When tetragonal Al2 Fe1 Si4 W2 (space group I4/mmm) is calculated with DFT-r2SCAN, the bulk elastic modulus is 193 GPa.
When rutile TiO2 (space group P42/mnm) is calculated with r2SCAN+rVV10, the calculated electronic band gap is 2.22 eV. In the lab, TiO2 (P42/mnm) shows a band gap of 3.0 eV (rutile, bulk).
When trigonal Co3 S5 Ti1 (space group P-3m1) is calculated with r2SCAN+rVV10, the volume is 14.9 A^3/atom.
When a (101)-oriented tetragonal Au1 Ba1 K1 Te1 surface (space group P4/nmm) is calculated with DFT-r2SCAN, the ionisation energy is 3.95 eV.
When CaCeEuYBi2Au2O12 (space group P1) is calculated with a learned potential, on a structure that the potential relaxed and DFT didn't, the equilibrium volume V0 from ML force field relaxation only (no DFT relaxation) is 14.13 A^3/atom, the formation energy from a machine-learning potential on its own relaxed structure without DFT relaxation is -2.180 eV atom⁻¹ and the machine-learned force field energy above the hull of competing phases (MLFF-optimised geometry, not optimised by DFT) is 67 meV atom⁻¹.
We ran r2SCAN+U on CuMoO4 (space group Cmcm) and found that its volume is 12.8 A^3/atom. In experiments on CuMoO4 (P-1), the volume is 12.68 Å³/atom (diffraction).
When orthorhombic F1 La1 O5 Sr1 Ti2 (space group Pmc21) is calculated with DFT-r2SCAN, the magnetization M is 0.00 μB/atom.
When tetragonal Co4 Ge1 Mn3 (space group I4/mmm) is calculated with DFT-r2SCAN, the maximum magnetic moment on an individual atom is 3.09 μB, the μ_0M_s is 1.65 T, the magnitude of the spin polarization at the Fermi level is 91 % and the energy by which FM order is favored over the best competing order is 105 meV per magnetic atom.
We ran r2SCAN+U on MnScAlO4 (space group R3m) and found that its mass density is 4.06 g/cm3 and its energy above the convex hull of competing phases is 45 meV atom⁻¹.
We ran DFT-r2SCAN on rhombohedral Ba1 Ir1 O6 Ra2 (space group R-3) and found that its volume is 17.4 A^3/atom.
We ran DFT-r2SCAN on trigonal Hf2 O6 Pd1 (space group P-31c) and found that its formation energy is -2.58 eV atom⁻¹.
When CaCl2F8 (space group I422) is calculated with DFT-r2SCAN, the calculated electronic band gap is 3.82 eV.
When rhombohedral O3 Ta2 (space group R-3) is calculated with DFT-r2SCAN, the bulk elastic modulus is 164 GPa.
When triclinic Cu1 O5 Y3 (space group P1) is calculated with DFT-r2SCAN, the calculated electronic band gap is 2.58 eV.
When ZrAsTe (space group Immm) (start: HSE06) is calculated with G₀W₀@HSE06 with spin-orbit coupling, the energy margin of the topological classification (G0W0) is 1.82 eV, the signed inversion gap at the G0W0 level (negative when bands are inverted) is -1.83 eV and the lasting inversion energy from one-shot GW is -1.82 eV.
When tetragonal C1 Co1 La1 (space group P42/mmc) is calculated with DFT-r2SCAN, the maximum magnetic moment on an individual atom is 1.37 μB, the μ_0M_s is 0.00 T, the magnitude of the spin polarization at the Fermi level is 0.00 % and the energy by which FM order is favored over the best competing order is -97 meV per magnetic atom.